{"compound": "Ga3As2Sb", "space_group": "P3m1", "system": "(11-20) surface, 4.1 Å film", "method": "PBE+D3(BJ)", "remark": "doubtful: it includes the strain energy of another functional's geometry", "surface energy per unit area [J/m²]": 0.60}
{"compound": "orthorhombic Cu2SrO3", "space_group": "Pmmn", "system": "(100)-oriented surface, 6.0 Å film", "method": "r2SCAN", "remark": "doubtful", "vacuum work function [eV]": 3.95}
{"compound": "rhombohedral Cs2SBr3I3", "space_group": "R3m", "method": "PBEsol", "formation energy per atom [eV atom⁻¹]": -0.94}
{"compound": "orthorhombic TiZr2HfN4", "space_group": "Pmm2", "system": "point defect Bi_{Zr} (site 2 of 2), 25% Bi", "method": "optB88-vdW", "electronic density of states near the Fermi level (within about 0.4 eV) [states/eV per atom]": 0.398}
{"compound": "tetragonal GeAlAsSe", "space_group": "P4/mmm", "system": "(110)-oriented surface, 8.2 Å film", "method": "PBE", "vacuum work function [eV]": 4.07}
{"compound": "IrRhAl4", "space_group": "I4/mmm", "system": "Ni substituting for Rh, 1 in 4", "method": "PBE", "electronic density of states near the Fermi level (within about 0.4 eV) [states/eV per atom]": 0.383}
{"compound": "rhombohedral Ru2N", "space_group": "R-3m", "method": "PBE", "a [Å]": 2.761, "lattice constant c [Å]": 15.23, "ρ [g/cm3]": 10.71, "average nearest-neighbour interatomic distance [Å]": 2.134, "minimum atomic pair distance r_min [Å]": 2.134}
{"compound": "TiO2(B)", "system": "(001)-oriented surface, 18.8 Å film", "method": "PBE", "IP [eV]": 6.95, "experimental value": "TiO2 (P42/mnm): ionisation energy = 7.57 eV (single crystal, (001) face, UPS work function plus XPS valence-band edge)"}
{"compound": "monoclinic Cs2H4AsPO8", "space_group": "Pm", "method": "r2SCAN", "formation energy per atom [eV atom⁻¹]": -1.71}
{"compound": "trigonal Sn2TiSSe5", "space_group": "P3m1", "system": "point defect Cl_{Se} (site 5 of 5), 1 in 20", "method": "PBE+D3(BJ)", "substitutional energy [eV]": -0.78}
{"compound": "Ti5MoN6", "space_group": "C2/m", "system": "(100) surface, 8.9 Å film", "method": "r2SCAN", "computed energy band gap [eV]": 0.00}
{"compound": "wurtzite GaP", "space_group": "P63mc", "method": "LDA", "mean atomic volume [A^3/atom]": 19.6, "experimental value": "GaP (F-43m): volume = 20.24 Å³/atom (diffraction)"}
{"compound": "Sn2GeS2Se3Te", "system": "two-dimensional structure", "method": "PBE", "enthalpy of mixing from the two-dimensional end members Sn3S2Se3Te and Ge3S2Se3Te of the same structure type [meV per atom]": 17.25}
{"compound": "ferroelectric NaNO2", "method": "PBE", "computed largest spacing between adjacent energy levels near the Fermi level [eV]": 2.701, "computed E_gap (HOMO-LUMO) [eV]": 2.451, "experimental value": "optical gap = 3.14 eV (293 K)"}
{"compound": "orthorhombic MoWTe4", "space_group": "Pmma", "method": "vdW-DF", "average electron effective mass [m₀]": 0.68}
{"compound": "VTi3Si4", "space_group": "Pmmm", "system": "neutral V-on-Si antisite (site 1 of 2), 32-atom cell, from the pure elements", "method": "PET-OMat-S (machine-learned potential)", "E_form [eV]": 0.39}
{"compound": "NbMoReS6", "system": "sheet", "method": "PBE", "CBM depth below vacuum [eV]": 4.52}
{"compound": "trigonal SnGe2", "space_group": "P3m1", "system": "neutral point defect V_{Ge} (next to 4 Ge), 24-atom cell, Ge-rich", "method": "PET-OMat-S (machine-learned potential)", "E_form [eV]": 1.52}
{"compound": "monoclinic Mo2S3Se", "space_group": "C2/m", "method": "PBE+D3(BJ)", "mean atomic volume [A^3/atom]": 17.9}
{"compound": "tetragonal GaBP2", "space_group": "P-4m2", "method": "GW (G0W0@PBE)", "computed energy band gap [eV]": 1.04}
{"compound": "orthorhombic GeSiO4", "space_group": "Pmn21", "method": "PBE+D3(BJ)", "remark": "doubtful: it includes the strain energy of another functional's geometry", "formation energy per atom [eV atom⁻¹]": -2.10}
{"compound": "Bi2Te3", "space_group": "R-3m", "system": "sheet, 3 layers", "method": "r2SCAN+D3(BJ)", "orientationally averaged effective hole mass (harmonic average) [m₀]": 0.196}
{"compound": "hexagonal TiHfB4", "space_group": "P6/mmm", "system": "point defect Nb_{Ti}, 1 in 4", "method": "LAK", "remark": "doubtful: it includes the strain energy of another functional's geometry", "substitutional energy [eV]": 0.99}
{"compound": "trigonal Al2InP3", "space_group": "P3m1", "system": "neutral point defect V_{Al} (site 2 of 2), 24-atom cell", "method": "r2SCAN", "remark": "doubtful: the moment doesn't fit the electron count, so bands are partly filled on this k-mesh", "computed largest spacing between adjacent energy levels near the Fermi level [eV]": 1.228, "computed E_gap (HOMO-LUMO) [eV]": 0.000}
{"compound": "monoclinic YScSi2O7", "space_group": "C2", "system": "neutral point defect Li_{i}, 33-atom cell, from the pure elements", "method": "r2SCAN+D3(BJ)", "remark": "doubtful: it includes the strain energy of another functional's geometry", "E_form [eV]": 1.37}
{"compound": "tetragonal GaLiS2", "space_group": "I-42d", "method": "HSE06@PBE", "computed energy band gap [eV]": 3.84, "experimental value": "GaLiS2 (orthorhombic Pna21): band gap = 4.15 eV (single crystal, optical absorption)"}
{"compound": "monoclinic Ga2AlIn3N6", "space_group": "C2/m", "method": "PBE", "remark": "doubtful", "static k value": 50.1}
{"compound": "monoclinic InAl5As5P", "space_group": "Cm", "method": "PBE", "remark": "doubtful", "average electron effective mass [m₀]": 0.10}
{"compound": "demicheleite-(I) (BiSI)", "space_group": "Pnma", "method": "PBEsol", "mean atomic volume [A^3/atom]": 29.9, "experimental value": "volume = 29.62 Å³/atom (diffraction)"}
{"compound": "rhombohedral PbSiCTe", "space_group": "R3m", "system": "two-dimensional structure, 2 layers", "method": "r2SCAN+rVV10", "remark": "doubtful", "CBM depth below vacuum [eV]": 3.72}
{"compound": "orthorhombic MoWN2", "space_group": "Imm2", "system": "neutral point defect N_{i}, 32-atom cell, from the pure elements", "method": "r2SCAN", "remark": "doubtful: it includes the strain energy of another functional's geometry", "E_form [eV]": 3.21}
{"compound": "Bi4TeS5", "system": "two-dimensional structure", "method": "PBE0@PBE", "IP [eV]": 7.02}